Computed values

## IrPdGe (P4/nmm), Pb substituting for Ge, 1 in 8
DFT (r2SCAN) results
length of lattice vector a: 3.906 angstrom
cell length c: 6.366 angstrom
average distance from the impurity site to the 5 nearest atoms: 2.696 angstrom
per-atom volume change ΔV/V_0: 2.541 %

## Na2Mn2PAs (P4mm)
DFT-PBEsol results
length of lattice vector a: 3.756 angstrom
cell length c: 7.162 angstrom

## Au2CuSn3 (P63/mcm)
DFT-PBEsol results
length of lattice vector a: 7.356 angstrom
cell length c: 5.389 angstrom

## NbTi3Si4 (Pmmm)
DFT-PBE results
length of lattice vector a: 3.587 angstrom
b-axis length: 4.409 angstrom
cell length c: 7.581 angstrom

## rhombohedral graphite (C) (R-3m)
rev-vdW-DF2 results
length of lattice vector a: 2.466 angstrom
average nearest-neighbor distance: 1.424 angstrom
lab value: a = 2.46, c = 10.1 Å (graphite, rhombohedral (β))

## MgTe (P6422)
DFT (r2SCAN) results
length of lattice vector a: 4.446 angstrom
cell length c: 10.50 angstrom

## LaBiO3 (R3c), point defect Pb(Bi), 1 in 6
DFT-PBEsol results
length of lattice vector a: 6.203 angstrom
cell length c: 14.94 angstrom
average distance from the impurity site to the 6 nearest atoms: 2.388 angstrom
per-atom volume change ΔV/V_0: -0.286 %

## CuNbO3 (R-3c), Ti substituting for Nb, 1 in 8
DFT-PBEsol results
length of lattice vector a: 5.146 angstrom
cell length c: 14.13 angstrom
average distance from the impurity site to the 6 nearest atoms: 1.982 angstrom
per-atom volume change ΔV/V_0: -0.950 %

## Ga3Al2Sb5 (Cm)
DFT-PBEsol results
length of lattice vector a: 7.517 angstrom
b-axis length: 4.340 angstrom
cell length c: 17.88 angstrom

## MnGa4 (R-3m), point defect Mg(Mn), 1 in 6
DFT-PBE results
length of lattice vector a: 8.014 angstrom
cell length c: 4.939 angstrom
average distance from the impurity site to the 8 nearest atoms: 2.540 angstrom
per-atom volume change ΔV/V_0: 3.714 %

## Al2PAs (P3m1)
DFT-PBEsol results
length of lattice vector a: 3.933 angstrom
cell length c: 6.463 angstrom
crystallographic density D_x: 3.065 g/cm³
average nearest-neighbor distance: 2.395 angstrom
smallest interatomic separation: 2.378 angstrom

## LiNaClBr (R3m), point defect Se(Br), under -1.5% of biaxial strain in the (0001) plane, 1 in 7
DFT-PBE results
length of lattice vector a: 3.893 angstrom
cell length c: 19.92 angstrom
average distance from the impurity site to the 6 nearest atoms: 2.841 angstrom
per-atom volume change ΔV/V_0: 0.878 %

## Ge2Bi2SeTe4 (Cm)
DFT-PBEsol results
length of lattice vector a: 13.48 angstrom
b-axis length: 6.052 angstrom
cell length c: 9.435 angstrom
crystallographic density D_x: 6.963 g/cm³
average nearest-neighbor distance: 2.845 angstrom
cell angle beta (conventional cell): 134.4 degrees

## Mg6As2BiSb (Fmm2)
DFT-PBE results
length of lattice vector a: 8.846 angstrom
b-axis length: 9.359 angstrom
cell length c: 13.24 angstrom

## Mn2CoNi (P4/mmm)
DFT-PBEsol results
length of lattice vector a: 2.853 angstrom
cell length c: 5.656 angstrom
crystallographic density D_x: 8.205 g/cm³
average nearest-neighbor distance: 2.457 angstrom
smallest interatomic separation: 2.450 angstrom

## PbCSi6 (R3m)
DFT-PBE results
length of lattice vector a: 7.555 angstrom
cell length c: 9.455 angstrom
crystallographic density D_x: 4.133 g/cm³
average nearest-neighbor distance: 2.185 angstrom
mean interatomic distance between lead and its 4 nearest neighbouring atoms: 2.533 angstrom

## zinc-blende AlP
DFT-PBE results
length of lattice vector a: 5.513 angstrom
lab value: a = 5.451 Å (cubic)

## NaCoZr2F11 (C2/m)
DFT (r2SCAN) results
length of lattice vector a: 9.151 angstrom
b-axis length: 6.699 angstrom
cell length c: 7.751 angstrom
cell angle beta (conventional cell): 116.3 degrees
lab value: a = 9.037, b = 6.7, c = 7.725 Å (diffraction, on the paper's own axes)

## ZnS (Cm)
DFT (r2SCAN) results
length of lattice vector a: 6.597 angstrom
b-axis length: 3.809 angstrom
cell length c: 15.73 angstrom

## α-TiNBr (Pmmn), S substituting for Br, 25% S
PBE+D3(BJ) results
length of lattice vector a: 3.270 angstrom
b-axis length: 3.945 angstrom
cell length c: 8.213 angstrom
average distance from the impurity site to the 2 nearest atoms: 2.443 angstrom
per-atom volume change ΔV/V_0: -2.415 %

## α-Si3N4 (P31c), point defect O(N) (site 4 of 4), 1 in 16
DFT-PBEsol results
length of lattice vector a: 7.800 angstrom
cell length c: 5.644 angstrom
average distance from the impurity site to the 3 nearest atoms: 1.803 angstrom
per-atom volume change ΔV/V_0: 0.832 %

## CsI3 (Pnma), Ba substituting for Cs, 12.5% Ba
DFT-PBE results
length of lattice vector a: 11.35 angstrom
b-axis length: 7.170 angstrom
cell length c: 10.29 angstrom
average distance from the impurity site to the 10 nearest atoms: 3.901 angstrom
per-atom volume change ΔV/V_0: -2.201 %

## Pd3Ag2CuSn2 (Pmm2), As substituting for Sn (site 1 of 2), 12.5% As
DFT (r2SCAN) results
length of lattice vector a: 4.657 angstrom
b-axis length: 5.766 angstrom
cell length c: 4.889 angstrom
average distance from the impurity site to the 12 nearest atoms: 2.836 angstrom
per-atom volume change ΔV/V_0: -0.579 %

## beta′-CuZn, point defect Nb(Zn), 1 in 16
DFT-PBEsol results
length of lattice vector a: 2.931 angstrom
average distance from the impurity site to the 8 nearest atoms: 2.605 angstrom
per-atom volume change ΔV/V_0: 1.947 %

## ScAl3O6 (R3), point defect Zr(Sc), 1 in 4
DFT-PBE results
length of lattice vector a: 4.979 angstrom
cell length c: 13.37 angstrom
average distance from the impurity site to the 6 nearest atoms: 2.168 angstrom
per-atom volume change ΔV/V_0: 0.904 %

## Nb2InC MAX phase, point defect Cd(In), 25% Cd
DFT (r2SCAN) results
length of lattice vector a: 3.178 angstrom
cell length c: 14.47 angstrom
average distance from the impurity site to the 12 nearest atoms: 3.123 angstrom
per-atom volume change ΔV/V_0: -0.087 %

## CoAl (P213), point defect Si(Al), 6.25% Si
DFT-PBEsol results
length of lattice vector a: 4.534 angstrom
average distance from the impurity site to the 13 nearest atoms: 2.577 angstrom
per-atom volume change ΔV/V_0: -0.683 %

## β-CsPbI3
DFT-PBE results
length of lattice vector a: 8.835 angstrom
cell length c: 6.507 angstrom
crystallographic density D_x: 4.713 g/cm³
average nearest-neighbor distance: 3.386 angstrom
mean interatomic distance between lead and its 6 nearest neighbouring atoms: 3.239 angstrom
lab value: a = 8.827, c = 6.299 Å (β, tetragonal perovskite, high-temperature phase)

## HfPdSi (Pnma)
DFT-PBEsol results
length of lattice vector a: 6.519 angstrom
b-axis length: 3.853 angstrom
cell length c: 7.517 angstrom
crystallographic density D_x: 11.01 g/cm³
average nearest-neighbor distance: 2.548 angstrom
smallest interatomic separation: 2.465 angstrom
lab value: a = 6.57, b = 3.874, c = 7.565 Å (diffraction, on the paper's own axes)

## Ba3Si4 (P42/mnm)
DFT-PBEsol results
length of lattice vector a: 8.388 angstrom
cell length c: 11.80 angstrom
lab value: a = 8.523, c = 11.832 Å

## IrCu2Al3 (Cmmm)
DFT-PBEsol results
length of lattice vector a: 4.205 angstrom
b-axis length: 12.55 angstrom
cell length c: 2.972 angstrom

## Y2ScAlN4 (Cm)
DFT-PBE results
length of lattice vector a: 5.682 angstrom
b-axis length: 3.281 angstrom
cell length c: 10.77 angstrom
crystallographic density D_x: 5.137 g/cm³
average nearest-neighbor distance: 2.289 angstrom
mean interatomic distance between aluminum and its 6 nearest neighbouring atoms: 2.201 angstrom